First-principles data

Q: What does PBEsol give for Ti3SbO2 in P-3m1?
A: The ΔE_f is -1.71 eV atom⁻¹.

Experimentally, ZnGeAs2 (I-42d) has a formation enthalpy of -73.2 kJ/mol.
Q: What does N12 give for chalcopyrite ZnGeAs2 in I-42d?
A: The ΔE_f is -0.14 eV atom⁻¹.

Task: estimate the r²SCAN result for SrPdSb2O6 in R3.
Answer: ΔE_f -1.37 eV atom⁻¹

Q: What does HSE06 give for Ta4ReTe10 in Cm (remark: doubtful: it includes the strain energy of another functional's geometry)?
A: The ΔE_f is -0.39 eV atom⁻¹.

Q: What does PBEsol give for Nb2Sn in P63/mmc?
A: The ΔE_f is -0.07 eV atom⁻¹.

Q: What does HSE06 give for Ta3Ir2 in P4/mmm (remark: doubtful: it includes the strain energy of another functional's geometry)?
A: The ΔE_f is -0.57 eV atom⁻¹.

Q: What does rSCAN give for Sc2RuNi in Fm-3m (remark: doubtful: it includes the strain energy of another functional's geometry)?
A: The ΔE_f is -0.59 eV atom⁻¹.

Q: What does SevenNet-0 (machine-learned potential) give for La2Hf2O7 in P21?
A: The ΔE_f is -3.60 eV atom⁻¹.

Q: What does HSE06 give for B3Al5As3Sb5 in R3m (remark: doubtful: it includes the strain energy of another functional's geometry)?
A: The ΔE_f is 0.02 eV atom⁻¹.

When Hf2Zn3Al3 (alloy, Pm-3m) is measured, the formation enthalpy is -360.8 kJ/mol, or -0.4674 eV/atom (300 K, direct drop calorimetry).
Q: What does r²SCAN give for Hf2Zn3Al3 in Pmmm?
A: The ΔE_f is -0.40 eV atom⁻¹.

Task: estimate the PBEsol result for CuIn5 in P4/mmm.
Answer: ΔE_f 0.05 eV atom⁻¹

Q: What does PBEsol give for In7P3As3Sb in Imm2?
A: The ΔE_f is -0.16 eV atom⁻¹.